Calculated properties

tetragonal GaN₂Y in P4̄m2, uniaxial strain ∥ [100]: +1% / DFT-LDA / volume 14.1 Å³/atom
tetragonal GeMgZr₂ in P4/mmm / r2SCAN meta-GGA / energy of formation -0.33 eV/atom
monoclinic C₄Ti₃Zr₃ in C2, in the unit cell of Zr₃Mo₃C₄ / r2SCAN+D3(BJ)-ATM / density of states within about 0.2 eV of the Fermi level 0.572 states/eV per atom
Lu2Pd2Si in Immm / HSE06 hybrid DFT (remark: doubtful: it includes the strain energy of another functional's geometry) / energy of formation -1.00 eV/atom
orthorhombic Al₃As₃InP in Pmm2, at 8 GPa / DFT-LDA / volume 20.9 Å³/atom
Mg2Hg2Se3Te in P3m1, +2% biaxial strain in the (0001) plane, other dimensions held / r2SCAN meta-GGA / mean distance to the nearest neighbour 2.663 Å / shortest distance from Se to its first shell of neighbours 2.594 Å / longest distance from Se to its first shell of neighbours 2.725 Å
tetragonal BaCuO₂SeSr in I4/mmm, (001) in-plane biaxial strain of +1.5% / r2SCAN meta-GGA (remark: without LO-TO splitting) / top optical phonon 430 cm-1
rhombohedral Br₆GaLuRb₂ in R3̄ / WC / volume 34.8 Å³/atom
CsAlF4 in P4/mmm / DD-PBE0 / calculated band gap 12.68 eV
triclinic Au₂In₂SeTe₃ in P1 / r2SCAN meta-GGA / mean electron mass 0.40 m_e
hexagonal AgAlO₂ in P6₃/mmc, uniaxial strain ∥ [11̄00]: +1.5% / r2SCAN meta-GGA (remark: without LO-TO splitting) / top optical phonon 801 cm-1; vs observed: unstrained AgAlO2 (3-layer polytype, R-3m): highest zone-centre phonon = 711 cm⁻¹ (powder, Raman)
TiCrNiAl in F-43m, -2.4% uniaxial strain along [001] / DFT (PBEsol) / volume 12.7 Å³/atom
rhombohedral Mg₂O₆SrTe in R3̄, at 5 GPa / r2SCAN+D4 / static permittivity 10.7
Fe7Al2 in P-3m1, +3.6% biaxial strain in the (0001) plane, other dimensions held / DFT (PBEsol) / lowest optical phonon at the zone centre (negative if imaginary) 109.5 cm⁻¹
tetragonal InY₄Zn in P4/mmm / HSE06 hybrid DFT / volume 28.0 Å³/atom
PdPtF6 in R-3 / r2SCAN+rVV10+SOC / density of states within about 0.2 eV of the Fermi level 1.135 states/eV per atom
Li2SnSSe2 in Imm2 / DFT (PBEsol) / lowest optical phonon at the zone centre (negative if imaginary) 36.41 cm⁻¹
Cu2CaSiS4 in I-42m / PET-OMAD-S (machine-learned potential) / shear modulus (Hill average) 15.53 GPa / Young's modulus (Hill average) 43.10 GPa / elastic constant C11 114.7 GPa / elastic constant C12 75.75 GPa / elastic constant C13 61.91 GPa / elastic constant C33 53.98 GPa
cubic Cu₂MgTi in Fm3̄m / PET-OMAD-S (machine-learned potential) / energy of formation -0.10 eV/atom
rhombohedral NSeTiZr in R3m / AM05 / energy of formation -1.48 eV/atom
cubic MgPtRhSc in F4̄3m / HISS / bulk modulus 148 GPa
tetragonal CoMo in P4/mmm, +2% (001) biaxial strain, out-of-plane dimension fixed / r2SCAN meta-GGA / lowest optical phonon at the zone centre (negative if imaginary) 162.8 cm⁻¹
monoclinic CdSSe₂Zn₂ in Cm / PET-MAD-S 1.6 (machine-learned potential) / volume 23.4 Å³/atom
orthorhombic Hf₂MoSi₂Zr in Fmm2 / TM / volume 17.3 Å³/atom